Simulation summary

At the r²SCAN+rVV10 level, Bi2Mn2Ba (I4/mmm) (at 0.5 GPa) shows a volume of 29.0 Å³ per atom.

According to DFT (PBEsol), Ag2SrBaS2Se (Cm) has a volume of 25.8 Å³ per atom.

At the DFT (r2SCAN) level, AgZn2GaO4 (I-42m) shows a volume of 12.7 Å³ per atom.

At the MACE-MPA-0 (machine-learned potential) level, MoFe2Ni (P4/mmm) (at 2.5 GPa) shows a volume of 11.8 Å³ per atom.

At the DFT (LDA) level, InAlPBi (P222_1) shows a volume of 27.3 Å³ per atom.

At the hybrid DFT (HSE06) level, InSc2Y3N6 (P4/mmm) shows a volume of 13.2 Å³ per atom.

At the DFT (PBEsol) level, B2 RuAl (Pm-3m) (-1.5% uniaxial strain along [111]) shows a volume of 13.1 Å³ per atom. Measurements on unstrained RuAl (Pm-3m) find a volume of 13.39 Å³/atom (diffraction).

At the r²SCANh level, Ca5VO6 (C2/m) (-2% uniaxial strain along [010]) (remark: not the ground state) shows a volume of 12.8 Å³ per atom.

According to rVV10, NbHfSe2Te2 (P-3m1) has a volume of 26.6 Å³ per atom.

At the hybrid DFT (HSE06) level, Cd2RaP2 (P-3m1) shows a volume of 26.7 Å³ per atom.

At the r²SCAN+rVV10 level, MnFe2Co3 (P4/mmm) (-1.2% biaxial strain in the (110) plane) shows a volume of 11.2 Å³ per atom.

At the r²SCAN+D3(BJ) level, ScRbO2 (P6_3/mmc) (at 3 GPa) shows a volume of 14.1 Å³ per atom. In the lab, ScRbO2 (P63/mmc) at ambient pressure shows a volume of 14.63 Å³/atom (diffraction).